Simulation summary

Cd3ZnTe4 (Pm) by r2SCAN → hole mass (harmonic mean over directions) 0.269 m_e
InAlCdO4 (R3m) by PBEsol → shear modulus (Hill average) 38.48 GPa, Young's modulus (Hill average) 107.0 GPa, elastic constant C11 217.4 GPa, elastic constant C12 121.8 GPa, elastic constant C13 127.2 GPa
Zr2N2O (P21/m), started as P-1 by PBE → shortest distance from Zr to another atom 2.020 Å
Y2AlN3 (C2/m) by WC → volume 12.9 Å³/atom
AuAg9In2 (Cmmm) by PBE → lattice constant a 5.884 Å, lattice constant b 17.87 Å, lattice constant c 4.246 Å, density 10.40 g/cm³, mean distance to the nearest neighbour 2.931 Å, shortest distance from Ag to its first shell of neighbours 2.909 Å
monoclinic HfO2 (P21/c) by PBE → energy relative to the fluorite structure -82.21 meV/atom
SnGe2SiO8 (C2/m) by PBEsol → mean electron mass 0.26 m_e
FeO (Fm-3m), biaxial ε_∥ = +1%, (001) plane by PET-OMat-S (machine-learned potential) → energy relative to the unstrained cell -1.624 meV/atom, mean in-plane stress, positive in tension -2.231 GPa
LiCa4GaAs4 (Cm), +2.4% uniaxial strain along [001], other dimensions held by rSCAN → calculated smallest direct gap 0.521 eV
SnMo2ReS8 (P-6m2) by PBE+D3(BJ) → volume 18.5 Å³/atom
Ti4CN3 (R-3m), +0.75% biaxial strain in the (0001) plane by PBEsol → strain normal to the (0001) plane -0.471 %
Ti3VO8 (P63mc) by PBEsol → net moment 0.08 μB/atom
YBa2NbO6 (P4/mmm) by r2SCAN (remark: doubtful) → mean electron mass 0.51 m_e
YTiO3 (P63/mmc) by SevenNet-l3i5 (machine-learned potential) → energy relative to the R-3c structure -43.33 meV/atom
Sc2O3 (P6/mmm), on the lattice of Y2O3 by PBEsol → mean distance to the nearest neighbour 2.275 Å, mean distance from the Sc site to its 6 nearest neighbours 2.275 Å
SnSiC2 (P3m1), P3m1 order with 38% unlike pairs by PBEsol+D3 (remark: doubtful: it includes the strain energy of another functional's geometry) → energy relative to the P63mc order 8.917 meV/atom
LaAs (P63/mmc), started as NiAs type by LAK → volume 31.8 Å³/atom; vs lab value: LaAs (Fm-3m): volume = 29.09 Å³/atom (diffraction)
Pb4SeTe3 (R-3m), -1.5% uniaxial strain along [11-20] by HSE06 → calculated band gap 1.01 eV
CaSO4 (F-43m), uniaxial strain ε = -2% along [111] by PBEsol+D3(BJ) → mean electron mass 0.53 m_e
Ge3N2 (R3m) by PET-OMat-S (machine-learned potential) → energy of formation 0.38 eV/atom
MgF2 (P3121) by PBEsol → density 1.578 g/cm³, mean distance to the nearest neighbour 1.868 Å, lattice constant a 5.908 Å, lattice constant c 6.506 Å, mean distance from the Mg site to its 4 nearest neighbours 1.869 Å; vs lab value: MgF2 (P42/mnm): density = 3.18 g/cm³ (Irtran 1)
BaSnO2 (Cmc21) by rVV10 → density 6.066 g/cm³, mean distance to the nearest neighbour 2.256 Å, lattice constant b 5.454 Å, lattice constant c 11.04 Å
CdZn5S5Se (P3m1) by PET-OMat-S (machine-learned potential) → elastic constant C44 24.86 GPa, Poisson's ratio (Hill average) 0.300, longitudinal speed of sound in a polycrystal 4.832 km/s, transverse speed of sound in a polycrystal 2.583 km/s, elastic Debye temperature 307.9 K
Gd2AuSb4 (P-4m2) by PBEsol → volume 25.9 Å³/atom